First-principles data

crystal  symmetry  case  method  remark  maximum zone-center phonon frequency (no LO-TO splitting) [cm-1]  expt.
GaSe  -  sheet  PBE+D4  without LO-TO splitting  308  -
orthorhombic Br₃Cl₃Cs₂Sn₂  Pmm2, #25  -  PET-MAD-S 1.6+D3(BJ) (machine-learned potential)  without LO-TO splitting  212  -
tetragonal barium metatitanate  -  +0.75% biaxial strain in the (001) plane  DFT-PBEsol  without LO-TO splitting  504  unstrained BaTiO3 (P4mm): highest zone-centre phonon 515 cm⁻¹ (single crystal, Raman)
orthorhombic CdSeTeZn  Pmm2, #25  +2% biaxial strain in the (001) plane  rev-vdW-DF2  without LO-TO splitting  197  -
rhombohedral ordered Ge₀.₇₅Si₀.₂₅  R3m, #160  -  DFT-PBE  without LO-TO splitting  381  -
cubic ordered InP₀.₂₅As₀.₇₅  P-43m, #215  -0.8% uniaxial strain along [111]  DFT-PBEsol  without LO-TO splitting  295  -
Sc5GaN6  C2/m  -  DFT-PBEsol  without LO-TO splitting  651  -
orthorhombic AlAs₄GaIn₂  Pmm2, #25  on the lattice of In2GaAlSb4  MACE-MPA-0 (machine-learned potential)  without LO-TO splitting  236  -
BAlP2  R3m  -  DFT-PBE  without LO-TO splitting  696  -
NaNO2  Imm2  +1.6% uniaxial strain along [001], other dimensions held  BLYP+D3(BJ)  without LO-TO splitting  1260  unstrained NaNO2 (Imm2): highest zone-centre phonon 1327 cm⁻¹ (powder, Raman)
cubic gallium mononitride  -  -  DFT-PBEsol  without LO-TO splitting  537  highest zone-centre phonon 552 cm⁻¹
BaMgTe4  P21/c  -  DFT-PBE  without LO-TO splitting  207  -
orthorhombic Al₃Lu₂Zr₃  Amm2, #38  -  SevenNet-0 (machine-learned potential)  doubtful: it relaxed to a cell whose proportions differ from the given one's by over 8%; without LO-TO splitting  275  -
zincite (zinc monoxide)  -  -  PBEsol+D3(BJ)  without LO-TO splitting  545  highest zone-centre phonon 552 cm⁻¹ (the silent B1 mode, at 10 K, by inelastic neutron scattering, on a single crystal)
wurtzite indium mononitride  -  -  SevenNet-l3i5+D3(BJ) (machine-learned potential)  without LO-TO splitting  567  InN (F-43m): highest zone-centre phonon 457 cm⁻¹ (film, Raman scattering)
PdNi2  P-3m1  -  DFT-PBEsol  without LO-TO splitting  273  -